Computed values

With PET-OMat-S (machine-learned potential), we obtain for cubic HgS4Zn3 (P-43m) an average lattice thermal conductivity at 300 K of 4.460 W m⁻¹ K⁻¹ and a direction-averaged lattice contribution to the thermal conductivity at 300 K with every element isotopically pure of 4.593 W m⁻¹ K⁻¹. With PET-OMat-S (machine-learned potential), we obtain for rhombohedral MgSe2Zn (R3m) (at a pressure of 3 GPa) an average lattice thermal conductivity at 300 K of 11.53 W m⁻¹ K⁻¹, a κ_lat ⊥ c at 300 K of 11.92 W m⁻¹ K⁻¹, a c-axis lattice thermal conductivity at 300 K of 10.74 W m⁻¹ K⁻¹ and a direction-averaged lattice contribution to the thermal conductivity at 300 K with every element isotopically pure of 12.06 W m⁻¹ K⁻¹. In experiments on unstrained As2Ru (Pnnm), the thermal conductivity is 16 W/(m K) (polycrystal, 295 K, laser flash). With PET-OMat-S+D3(BJ) (machine-learned potential), we obtain for marcasite-type As2Ru (+3% axial strain in the [001] direction) an average lattice thermal conductivity at 300 K of 32.48 W m⁻¹ K⁻¹ and a direction-averaged lattice contribution to the thermal conductivity at 300 K with every element isotopically pure of 34.51 W m⁻¹ K⁻¹. Calculations on hexagonal MgO2Zn (P-6m2) (+2.4% axial strain in the [1-100] direction) with PET-MAD-S 1.6 (machine-learned potential) yield an average lattice thermal conductivity at 300 K of 27.89 W m⁻¹ K⁻¹, a κ_lat ⊥ c at 300 K of 24.03 W m⁻¹ K⁻¹, a c-axis lattice thermal conductivity at 300 K of 35.61 W m⁻¹ K⁻¹ and a direction-averaged lattice contribution to the thermal conductivity at 300 K with every element isotopically pure of 29.05 W m⁻¹ K⁻¹. With PET-OMat-S (machine-learned potential), we obtain for orthorhombic AlBN2 (Pmn21) an average lattice thermal conductivity at 300 K of 52.10 W m⁻¹ K⁻¹ and a direction-averaged lattice contribution to the thermal conductivity at 300 K with every element isotopically pure of 53.08 W m⁻¹ K⁻¹. Calculations on hexagonal MoN2 (P63/mmc) (at a pressure of 15 GPa) with PET-OMat-S+D3(BJ) (machine-learned potential) yield an average lattice thermal conductivity at 300 K of 185.0 W m⁻¹ K⁻¹, a κ_lat ⊥ c at 300 K of 186.2 W m⁻¹ K⁻¹, a c-axis lattice thermal conductivity at 300 K of 182.8 W m⁻¹ K⁻¹ and a direction-averaged lattice contribution to the thermal conductivity at 300 K with every element isotopically pure of 308.7 W m⁻¹ K⁻¹. Calculations on Li2Mg2AsP (P-4m2) (2 + 2 superlattice) with PET-OMAD-S (machine-learned potential) yield an average lattice thermal conductivity at 300 K of 5.234 W m⁻¹ K⁻¹, a κ_lat ⊥ c at 300 K of 6.013 W m⁻¹ K⁻¹, a c-axis lattice thermal conductivity at 300 K of 3.675 W m⁻¹ K⁻¹ and a direction-averaged lattice contribution to the thermal conductivity at 300 K with every element isotopically pure of 5.308 W m⁻¹ K⁻¹. Calculations on zinc blende BeTe with PET-MAD-S 1.6 (machine-learned potential) yield an average lattice thermal conductivity at 300 K of 75.14 W m⁻¹ K⁻¹ and a direction-averaged lattice contribution to the thermal conductivity at 300 K with every element isotopically pure of 127.8 W m⁻¹ K⁻¹. Experiment gives SZn (F-43m) a thermal conductivity of 27 W/(m K) (300 K). With r²SCAN, we obtain for sphalerite (SZn) (remark: doubtful: two programs disagree under PBEsol) an average lattice thermal conductivity at 300 K of 34.80 W m⁻¹ K⁻¹ and a direction-averaged lattice contribution to the thermal conductivity at 300 K with every element isotopically pure of 39.58 W m⁻¹ K⁻¹. Calculations on hexagonal BO3PSr3 (P63/mmc) with PET-MAD-S 1.6 (machine-learned potential) yield an average lattice thermal conductivity at 300 K of 3.168 W m⁻¹ K⁻¹, a κ_lat ⊥ c at 300 K of 3.301 W m⁻¹ K⁻¹, a c-axis lattice thermal conductivity at 300 K of 2.903 W m⁻¹ K⁻¹ and a direction-averaged lattice contribution to the thermal conductivity at 300 K with every element isotopically pure of 3.188 W m⁻¹ K⁻¹. With r²SCAN, we obtain for orthorhombic Mg3O4Zn (Cmmm) (at a pressure of 8 GPa) an average lattice thermal conductivity at 300 K of 29.45 W m⁻¹ K⁻¹ and a direction-averaged lattice contribution to the thermal conductivity at 300 K with every element isotopically pure of 31.18 W m⁻¹ K⁻¹. Calculations on hexagonal BeLiP (P63/mmc) with r²SCAN yield an average lattice thermal conductivity at 300 K of 6.566 W m⁻¹ K⁻¹, a κ_lat ⊥ c at 300 K of 8.868 W m⁻¹ K⁻¹ and a direction-averaged lattice contribution to the thermal conductivity at 300 K with every element isotopically pure of 6.654 W m⁻¹ K⁻¹.